Computed values

* AlGa2In2As5 [R3m], R3m ordered phase, 14% dissimilar pairs: HSE06 (remark: doubtful: it includes the strain energy of another functional's geometry) relative energy taking the R3m atomic ordering with 43% unlike-species pairs as zero -0.960 meV per atom
* BiHgO2 [P6_3/mmc]: SevenNet-l3i5 (machine-learned potential) (remark: without LO-TO splitting) highest optical phonon frequency at Γ 390 1/cm
* Al4ZnMgO8 [F-43m], pressurized to 20 GPa: PBE (remark: doubtful) harmonic average of the effective mass of holes over crystal directions 1.132 mₑ
* ZrSnSe2Te2, nanosheet, in-plane strain: +2.4%, biaxial: PBEsol work function φ 5.80 eV
* α-Si3N4, (10-10) biaxial strain, ε_∥ = -1.5%, ε_⊥ = 0: PW91 theoretical bandgap energy 4.63 eV [experiment: unstrained Si3N4 (P31c): optical gap 5.6 eV (powder, diffuse reflectance edge)]
* MoZrN2 [C2/m]: PBEsol atomic volume 11.0 Å³/atom
* CdZnO2 [P3m1], +1.5% biaxial strain in the (0001) plane: PET-MAD-S 1.6 (machine-learned potential) E(ε) − E(0) 2.535 meV per atom, average in-plane stress (tensile positive) 1.961 GPa
* AlGa2N3 [Cm], ε_[100] = +3%, uniaxial: PBEsol harmonic average of the effective mass of holes over crystal directions 0.539 mₑ, E(ε) − E(0) 8.507 meV per atom, uniaxial stress σ (positive in tension) 8.302 GPa
* Ir5B4 [P63/mmc]: PBE (remark: doubtful: it includes the strain energy of another functional's geometry) E_f -0.16 eV/atom
* ZnMgO2 [P3m1], +3% isotropic strain within the (0001) plane: rigid-ion Morse (force field) (remark: doubtful: it relaxed to a cell whose proportions differ from the given one's by over 8%) E(ε) − E(0) -5.356 meV per atom, average in-plane stress (tensile positive) -11.15 GPa
* CdPbSe2 [P3m1]: PBEsol electron effective mass m* 0.34 mₑ
* cubic perovskite CoSrO3 [Pm-3m]: PBE atomic volume 11.2 Å³/atom [experiment: volume 11.23 Å³/atom (diffraction)]